First-principles data

BaWO3Br2 [Imm2] by r2SCAN+rVV10 => volume 20.9 Å³ per atom
ordered SeI0.5BrCl0.5 [R3] by r2SCAN+D4 => volume 33.9 Å³ per atom
HfSiS [P4/nmm] by r2SCAN meta-GGA => volume 16.6 Å³ per atom [expt.: volume 16.52 Å³/atom (diffraction)]
LiSr2NiN2 [Pmmm] by r2SCAN meta-GGA => volume 17.4 Å³ per atom